DFT results

We ran r2SCAN on ordered In0.5Ga0.5P0.5As0.5 (No. 156) (-1.2% isotropic strain within the (0001) plane) and found that its volume is 23.8 Å³ per atom. When Mg3NiO4 (No. 221) is calculated with PBEsol (remark: not the ground state), the elastic constant C44 is 121.4 GPa, the Poisson's ratio (Hill average) is 0.232, the longitudinal speed of sound in a polycrystal is 8.628 km/s, the transverse speed of sound in a polycrystal is 5.094 km/s and the elastic Debye temperature is 805.6 K. When cubic perovskite potassium nickel trifluoride (+1.6% isotropic strain within the (001) plane) is calculated with RPBE (remark: doubtful; without LO-TO splitting), the top optical phonon is 393 cm⁻¹. As measured, unstrained KNiF3 (Pm-3m) has a highest zone-centre phonon of 447.5 cm⁻¹ (infrared reflectivity fit). We ran r2SCAN+SOC on Zr3Mo2AlN6 (P3m1) (+3% uniaxial strain along [0001], other dimensions held) and found that its density of states within about 0.4 eV of the Fermi level is 0.338 states/eV per atom. We ran PBE on epsilon-tantalum nitride (No. 189) (+0.75% isotropic strain within the (10-10) plane) and found that its density of states within about 0.2 eV of the Fermi level is 0.100 states/eV per atom, its energy relative to the unstrained cell is 2.416 meV/atom and its mean in-plane stress, positive in tension is 4.571 GPa. When D023 MnPd3 (antiferromagnetic order between adjacent (110) planes) is calculated with PW91, the calculated band gap is 0.00 eV. When ordered Al2S1.5Se1.5 (No. 10) is calculated with PBE0@PBE, the calculated band gap is 1.96 eV. We ran PBEsol on zinc-blende Si0.5Ge0.5 (No. 216) and found that its shear modulus (Hill average) is 56.27 GPa, its Young's modulus (Hill average) is 137.3 GPa, its elastic constant C11 is 137.7 GPa, its elastic constant C12 is 53.57 GPa and its elastic constant C44 is 68.39 GPa. When HfO5W (No. 31) (under biaxial strain of +1% in the (010) plane, other dimensions fixed) is calculated with LDA, the energy relative to the unstrained cell is 3.676 meV/atom and the mean in-plane stress, positive in tension is 4.559 GPa. When wurtzite mercury telluride is calculated with PW91, the volume is 36.7 Å³ per atom. Measurements on HgTe (F-43m) find a volume of 33.50 Å³/atom (diffraction). We ran PBE on Cd2SnO4 (Fd-3m) and found that its density is 6.746 g/cm³, its mean distance to the nearest neighbour is 2.094 Å, its lattice constant a is 9.293 Å and its shortest distance from Sn to another atom is 2.000 Å. In experiments on it, a = 9.206 Å (cubic spinel). We ran rev-vdW-DF2 on Br2Cr2OTe (No. 25) and found that its lattice constant a is 3.246 Å, its lattice constant b is 5.618 Å, its lattice constant c is 7.905 Å, its density is 4.693 g/cm³ and its mean distance to the nearest neighbour is 2.319 Å. We ran PBEsol+D3 on ordered Sn0.5Si0.5O2 (No. 18) (remark: doubtful: it includes the strain energy of another functional's geometry) and found that its energy of formation is -2.17 eV per atom. We ran LDA on Bi4GeTe7 (No. 164) (remark: doubtful: it includes the strain energy of another functional's geometry) and found that its energy of formation is -0.17 eV per atom. Experimentally, it has a formation enthalpy of -191 kJ/mol. We ran rev-vdW-DF2 on CdSnSTe (Amm2) and found that its density is 6.059 g/cm³, its mean distance to the nearest neighbour is 2.753 Å, its lattice constant a is 4.205 Å, its lattice constant b is 4.063 Å, its lattice constant c is 12.54 Å and its mean distance from the Cd site to its first shell of neighbours is 2.556 Å. When Ca2F3Cl (R3m) is calculated with PBE, the lattice constant a is 3.899 Å, the lattice constant c is 23.83 Å, the density is 2.740 g/cm³, the mean distance to the nearest neighbour is 2.382 Å, the shortest distance from Ca to its first shell of neighbours is 2.260 Å and the longest distance from Ca to its first shell of neighbours is 2.546 Å. We ran HSE06 on ordered YSc1.5Al0.5N3 (No. 8) and found that its calculated smallest direct gap is 1.554 eV. When C2SiW (No. 156) is calculated with LAK, the density of states within about 0.2 eV of the Fermi level is 0.354 states/eV per atom. When ordered Hf0.25Zr0.75O2 (No. 6) (+2.4% isotropic strain within the (001) plane) is calculated with PBE, the calculated band gap is 4.24 eV. When CHfNZr (No. 160) is calculated with SevenNet-l3i5 (machine-learned potential), the volume is 12.4 Å³ per atom. We ran PBEsol on Co3Ge2Se2 (No. 166) (uniaxially strained by -1.2% along [0001]) and found that its lattice constant a is 5.160 Å, its lattice constant c is 12.92 Å, its density is 8.030 g/cm³, its mean distance to the nearest neighbour is 2.339 Å, its shortest distance from Co to its first shell of neighbours is 2.235 Å and its longest distance from Co to its first shell of neighbours is 2.235 Å. When an atomically thin sheet of WTe2 (tungsten ditelluride) is calculated with HSE06@PBE, the electron affinity is 3.08 eV. We ran LDA on modified-fluorite ruthenium dioxide and found that its Poisson's ratio (Hill average) is 0.283, its longitudinal speed of sound in a polycrystal is 8.374 km/s, its transverse speed of sound in a polycrystal is 4.607 km/s and its elastic Debye temperature is 732.4 K. In the lab, RuO2 (P42/mnm) shows a Debye temperature of 587 K (single crystal, calorimetric, T^3 term of specific heat). When Ga2In3N6Sc (No. 5) is calculated with rSCAN, the calculated smallest direct gap is 1.700 eV. We ran r2SCAN on C3HfTa2 (No. 12) and found that its density of states within about 0.4 eV of the Fermi level is 0.251 states/eV per atom and its energy relative to the P2/m order is -9.287 meV/atom. We ran MACE-MPA-0 (machine-learned potential) on CN4Si2 (No. 11) and found that its volume is 9.2 Å³ per atom. When Bi2TaOsO8 (I-4) is calculated with PBE, the net moment is 0.08 μB per atom. When AsB2N (No. 164) is calculated with vdW-DF-C09, the density of states within about 0.2 eV of the Fermi level is 0.097 states/eV per atom. When V2N (divanadium nitride) (No. 166) is calculated with PET-MAD-S 1.6 (machine-learned potential), the volume is 10.3 Å³ per atom. We ran GFN1-xTB (tight binding) on C5MoSi4 (No. 156) (uniaxially strained by -1.5% along [0001]) and found that its density of states within about 0.2 eV of the Fermi level is 0.231 states/eV per atom, its energy relative to the unstrained cell is 2.352 meV/atom and its uniaxial stress, positive in tension is -4.911 GPa. When InGa2P3 (I-4m2) is calculated with PET-OMat-S (machine-learned potential), the bulk modulus is 69 GPa. We ran PBE+U on Ca3MnO6Zn (No. 167) and found that its volume is 11.9 Å³ per atom.